## InAlP$_{2}$S$_{8}$ in P222, No. 16
hybrid DFT (HSE06) results
optical permittivity ε$_{opt}$: 3.76
refractive index: 1.94
linear birefringence: 0.122
below-bandgap Fresnel reflectance: 0.102
high-frequency polarizability α$_{∞}$: 37.1 Å³ per formula unit

## Ga2SeS2 in Cc
hybrid DFT (HSE06) results
optical permittivity ε$_{opt}$: 5.55
refractive index: 2.36
linear birefringence: 0.086
below-bandgap Fresnel reflectance: 0.163
high-frequency polarizability α$_{∞}$: 16.8 Å³ per formula unit

## PbSbF$_{7}$ in P$\bar{1}$, No. 2
hybrid DFT (HSE06) results
optical permittivity ε$_{opt}$: 2.56
refractive index: 1.60
linear birefringence: 0.022
below-bandgap Fresnel reflectance: 0.053
high-frequency polarizability α$_{∞}$: 9.93 Å³ per formula unit

## SrSnS$_{3}$ in Pnma, No. 62
DFT (r2SCAN) results
optical permittivity ε$_{opt}$: 7.06
vibrational part of the static dielectric constant: 9.91
refractive index: 2.66
linear birefringence: 0.239
below-bandgap Fresnel reflectance: 0.205
high-frequency polarizability α$_{∞}$: 18.4 Å³ per formula unit

## Ba$_{7}$Pt(BO$_{3}$)$_{6}$ in R$\bar{3}$, No. 148
DFT (r2SCAN) results
optical permittivity ε$_{opt}$: 3.42
vibrational part of the static dielectric constant: 7.70
refractive index: 1.85
linear birefringence: 0.027
below-bandgap Fresnel reflectance: 0.089
high-frequency polarizability α$_{∞}$: 50.1 Å³ per formula unit

## KN$_{2}$SO$_{2}$F$_{5}$ in P2$_{1}$/m, No. 11
hybrid DFT (HSE06) results
optical permittivity ε$_{opt}$: 2.18
refractive index: 1.48
linear birefringence: 0.155
below-bandgap Fresnel reflectance: 0.037
high-frequency polarizability α$_{∞}$: 9.37 Å³ per formula unit

## Ba$_{3}$CrO$_{6}$ in Cmc2$_{1}$, No. 36
DFT (r2SCAN) results
optical permittivity ε$_{opt}$: 3.99
vibrational part of the static dielectric constant: 7.24
refractive index: 2.00
linear birefringence: 0.233
below-bandgap Fresnel reflectance: 0.111
high-frequency polarizability α$_{∞}$: 24.1 Å³ per formula unit

## VS$_{3}$O$_{9}$ in Cc, No. 9
hybrid DFT (HSE06) results
optical permittivity ε$_{opt}$: 5.91
refractive index: 2.43
linear birefringence: 1.714
below-bandgap Fresnel reflectance: 0.174
high-frequency polarizability α$_{∞}$: 26.6 Å³ per formula unit

## glaserite K$_{3}$Na(SO$_{4}$)$_{2}$
hybrid DFT (HSE06) results
optical permittivity ε$_{opt}$: 2.23
refractive index: 1.49
linear birefringence: 0.012
below-bandgap Fresnel reflectance: 0.039
high-frequency polarizability α$_{∞}$: 14.1 Å³ per formula unit
experiment: refractive index = 1.498 (aphthitalite, at 589 nm, along c), size of the birefringence = 0.006 (glaserite)

## Cu2ZnO4 in I41/amd
hybrid DFT (HSE06) results
optical permittivity ε$_{opt}$: 5.68
refractive index: 2.38
linear birefringence: 0.802
below-bandgap Fresnel reflectance: 0.167
high-frequency polarizability α$_{∞}$: 11.1 Å³ per formula unit

## Ca5Ge3O11 in P-1
hybrid DFT (HSE06) results
optical permittivity ε$_{opt}$: 3.02
refractive index: 1.74
linear birefringence: 0.029
below-bandgap Fresnel reflectance: 0.073
high-frequency polarizability α$_{∞}$: 25.0 Å³ per formula unit

## Fe$_{2}$O(PO$_{4}$) in C2/c, No. 15
r²SCAN+U and PBEsol+U results
optical permittivity ε$_{opt}$: 8.12
vibrational part of the static dielectric constant: 18.7
refractive index: 2.85
linear birefringence: 0.925
below-bandgap Fresnel reflectance: 0.231
high-frequency polarizability α$_{∞}$: 15.1 Å³ per formula unit

## Zn$_{2}$Sn$_{3}$O$_{8}$ in C2/m, No. 12
DFT (r2SCAN) results
optical permittivity ε$_{opt}$: 3.97
vibrational part of the static dielectric constant: 5.80
refractive index: 1.99
linear birefringence: 0.158
below-bandgap Fresnel reflectance: 0.110
high-frequency polarizability α$_{∞}$: 19.1 Å³ per formula unit

## TlHgCl3 in Pnma
hybrid DFT (HSE06) results
optical permittivity ε$_{opt}$: 4.06
refractive index: 2.02
linear birefringence: 0.098
below-bandgap Fresnel reflectance: 0.113
high-frequency polarizability α$_{∞}$: 16.2 Å³ per formula unit

## apatite-type Ba$_{5}$(PO$_{4}$)$_{3}$Cl
DFT (r2SCAN) results
optical permittivity ε$_{opt}$: 2.94
vibrational part of the static dielectric constant: 7.15
refractive index: 1.72
linear birefringence: 0.001
below-bandgap Fresnel reflectance: 0.069
high-frequency polarizability α$_{∞}$: 33.1 Å³ per formula unit
experiment: refractive index = 1.694 (alforsite, apatite type, at 589 nm, along c, synthetic)

## γ-BaP$_{2}$O$_{6}$
hybrid DFT (HSE06) results
optical permittivity ε$_{opt}$: 2.60
refractive index: 1.61
linear birefringence: 0.021
below-bandgap Fresnel reflectance: 0.055
high-frequency polarizability α$_{∞}$: 10.5 Å³ per formula unit
experiment: BaP2O6 (amorphous): refractive index = 1.5899 (at 546.1 nm)

## AgBiSF$_{2}$ in Cmcm, No. 63
DFT (r2SCAN) results
optical permittivity ε$_{opt}$: 4.92
vibrational part of the static dielectric constant: 53.7
refractive index: 2.22
linear birefringence: 0.174
below-bandgap Fresnel reflectance: 0.143
high-frequency polarizability α$_{∞}$: 13.3 Å³ per formula unit

## NaSrAs in P-62m
hybrid DFT (HSE06) results
optical permittivity ε$_{opt}$: 7.30
refractive index: 2.70
linear birefringence: 0.011
below-bandgap Fresnel reflectance: 0.211
high-frequency polarizability α$_{∞}$: 12.9 Å³ per formula unit

## Ce(HPO$_{3}$)$_{2}$ in P$\bar{3}$m1, No. 164
r²SCAN and r²SCAN+rVV10 results
remark: has imaginary modes
optical permittivity ε$_{opt}$: 3.58
refractive index: 1.89
linear birefringence: 0.249
below-bandgap Fresnel reflectance: 0.095
high-frequency polarizability α$_{∞}$: 16.4 Å³ per formula unit
maximum polar-mode LO frequency ω$_{LO}$: 2495 cm⁻¹

## LiNbO3-type PbZnO$_{3}$
hybrid DFT (HSE06) results
optical permittivity ε$_{opt}$: 5.53
refractive index: 2.35
linear birefringence: 0.064
below-bandgap Fresnel reflectance: 0.162
high-frequency polarizability α$_{∞}$: 8.77 Å³ per formula unit

## WS$_{2}$ in P$\bar{6}$m2, No. 187
hybrid DFT (HSE06) results
optical permittivity ε$_{opt}$: 9.80
refractive index: 3.13
linear birefringence: 1.375
below-bandgap Fresnel reflectance: 0.266
high-frequency polarizability α$_{∞}$: 9.97 Å³ per formula unit
experiment: WS2 (3R, R3m): electronic permittivity = 6.8 (along c, 77 K, derived from reflectance at 0.83 um, liquid-nitrogen temperature); WS2 (P63/mmc): size of the birefringence = 1.31 (roughly, optically negative, for light of 1,550 nm, by spectroscopic ellipsometry, on exfoliated multilayer flakes); WS2 (layered, uniaxial, P63/mmc): refractive index = 2.44 (at 1550 nm, along c, spectroscopic ellipsometry)

## InGaSnF$_{6}$ in P3m1, No. 156
r²SCAN and r²SCAN+rVV10 results
remark: has imaginary modes
optical permittivity ε$_{opt}$: 3.16
refractive index: 1.78
linear birefringence: 0.072
below-bandgap Fresnel reflectance: 0.078
high-frequency polarizability α$_{∞}$: 14.0 Å³ per formula unit
maximum polar-mode LO frequency ω$_{LO}$: 561 cm⁻¹

## BaV$_{2}$O$_{6}$ in C2/m, No. 12
DFT (r2SCAN) results
optical permittivity ε$_{opt}$: 3.55
vibrational part of the static dielectric constant: 10.4
refractive index: 1.88
linear birefringence: 0.187
below-bandgap Fresnel reflectance: 0.094
high-frequency polarizability α$_{∞}$: 16.6 Å³ per formula unit

## MgTi2O5 in C2/c
hybrid DFT (HSE06) results
optical permittivity ε$_{opt}$: 4.67
refractive index: 2.16
linear birefringence: 0.170
below-bandgap Fresnel reflectance: 0.135
high-frequency polarizability α$_{∞}$: 11.0 Å³ per formula unit
experiment: MgTi2O5 (Cmcm): refractive index = 2.19 (at 589 nm, middle principal value)